| Formula | Symmetry | System | Theory | Remark | Result | observed |
|---|---|---|---|---|---|---|
| monoclinic V3S2Se3Te | Cm, no. 8 | - | r2SCAN+D3(BJ) | - | formation energy -0.85 eV/atom | - |
| tetragonal AgMoHf2 | P4/mmm, no. 123 | - | r2SCAN | - | volume 19.0 Å³/atom | - |
| L12 Pt3Fe | - | - | r2SCAN | not the ground state | volume 14.7 Å³/atom | volume = 14.42 Å³/atom (diffraction) |
| tetragonal Cu2BaO2 | I4_1/amd, no. 141 | - | r2SCAN | - | lowest optical phonon at the zone centre (negative if imaginary) 50.02 cm⁻¹; mean lattice thermal conductivity at 300 K 3.177 W/(m K); lattice thermal conductivity across the c axis at 300 K 3.551 W/(m K); lattice thermal conductivity along the c axis at 300 K 2.428 W/(m K); mean lattice thermal conductivity at 300 K with a single isotope of each element 3.198 W/(m K) | - |
| trigonal RhCdTlCl6 | P312, no. 149 | -1% biaxial strain in the (10-10) plane | HSE06 | - | volume 29.0 Å³/atom | - |
| Sc2InAlN4 | Pm | - | mTASK | doubtful | hole mass (harmonic mean over directions) 0.994 m_e | - |
| ZnIr2Se4 | Fd-3m | - | PBEsol | doubtful | mean electronic relative permittivity 15.46; mean lattice thermal conductivity at 300 K 17.28 W/(m K); mean lattice thermal conductivity at 300 K with a single isotope of each element 17.62 W/(m K); long-wavelength refractive index (mean over directions) 3.932 | - |
| rhombohedral Au3Cs3P2 | R-3m, no. 166 | - | r2SCAN | - | volume 32.6 Å³/atom | - |
| cubic Ag2Sb | Fm-3m, no. 225 | on the lattice of Rh2Sb | LDA | - | density of states within about 0.2 eV of the Fermi level 0.287 states/eV per atom; mean Fermi velocity 11.67 10⁵ m/s | - |
| rhombohedral B2NP | R3m, no. 160 | +1.5% biaxial strain in the (0001) plane | SevenNet-l3i5 (machine-learned potential) | without LO-TO splitting | highest zone-center phonon 1056 cm-1 | - |
| orthorhombic In2Cs | Imma, no. 74 | - | LDA | - | volume 33.3 Å³/atom | - |
| tetragonal VTiC | I-42d, no. 122 | - | PET-MAD-S 1.6 (machine-learned potential) | - | volume 12.0 Å³/atom | - |
| orthorhombic ordered Hg0.5Cd0.5Se0.25Te0.75 | Fmm2, no. 42 | - | PBEsol | - | computed band gap 0.00 eV | - |
| InAl2AsBi2 | P3m1 | - | LDA | without LO-TO splitting | highest zone-center phonon 307 cm-1 | - |
| SbBr3 | P-1 | - | PBEsol+D3(BJ) | doubtful | volume 29.7 Å³/atom | SbBr3 (P212121): volume = 34.39 Å³/atom (diffraction) |
| antifluorite Na2Se | - | - | r2SCAN | - | volume 25.8 Å³/atom | volume = 26.31 Å³/atom (diffraction) |